[HSE06 hybrid DFT] CoPt3Ni4 (Imm2), (100) plane strained biaxially by +2%: calculated band gap E_g = 0.0 eV
[SCAN] Ta2RuCo (P4/mmm): N(E) within ~0.4 eV of E_F = 0.620 states/eV per atom, largest single-site spin moment (m_max) = 1.630 μB
[rev-vdW-DF2] HgGaCl4 (P-1): average volume per atom = 27 A^3/atom
[DFT-LDA] InGaMgO4 (R3m), (0001) plane strained biaxially by +0.8%: average electron effective mass = 0.25 m_0
[SevenNet-0 (machine-learned potential)] Ti3Ni2In3 (P-62m): single-crystal elastic constant C44 = 27.65 GPa, VRH Poisson's ratio = 0.399, longitudinal sound velocity v_l (polycrystalline) = 4.392 km/s, polycrystalline transverse sound velocity = 1.798 km/s, θ_D from the mean sound velocity = 235.3 K
[r2SCAN meta-GGA] silver orthothiophosphate (Ag3PS4) (Pmn2_1): average volume per atom = 21 A^3/atom; vs observed: volume 21.32 Å³/atom (diffraction)
[DFT-LDA] CrCo3 (Pm-3m): enthalpy of formation = 0.0 eV/atom
[r2SCAN+D3(BJ)] WZr2S4Se2 (P-6m2): D_calc = 5.400 g cm⁻³, mean nearest-neighbor separation = 2.559 Å, unit cell dimension a = 3.473 Å, lattice constant c = 19.21 Å, average Zr-site bond length (6 nearest neighbors) = 2.557 Å
[r2SCAN meta-GGA] Ti7Mo6 (R-3m), (0001) plane strained biaxially by +0.75%: N(E) within ~0.4 eV of E_F = 1.038 states/eV per atom, total energy per atom referenced to zero strain = 1.572 meV atom⁻¹, average in-plane stress (σ_xx + σ_yy)/2 (tensile > 0) = 2.285 GPa
[DFT (PBEsol)] NbTe4 (P4/mcc): average volume per atom = 29 A^3/atom; vs observed: volume 28.88 Å³/atom (diffraction)
[r2SCAN meta-GGA] NbMoSiC3 (P3m1), ordering with P3m1 symmetry, 36% of pairs unlike: calculated band gap E_g = 0.0 eV
[r2SCAN meta-GGA] GdSnO (P4/nmm): average volume per atom = 21 A^3/atom
[PET-OMat-S (machine-learned potential)] HfMnRhFe (P-42m): enthalpy of formation = -0.3 eV/atom
[r2SCAN meta-GGA] BeTl2SnTe4 (Fmm2): enthalpy of formation = -0.3 eV/atom
[PBEsol+DMFT] La2PdPtGe2N2 (P-4m2), under uniaxial strain of +0.8% in the [110] direction: maximum long-time d-shell magnetic moment in the paramagnetic phase = 0.027 μB, max. instantaneous d moment = 0.747 μB, QP mass enhancement = 1.007
[mBJ] coesite (silicon(IV) oxide) (C2/c): direction-averaged hole mass m_h (harmonic mean) = 4.015 m_0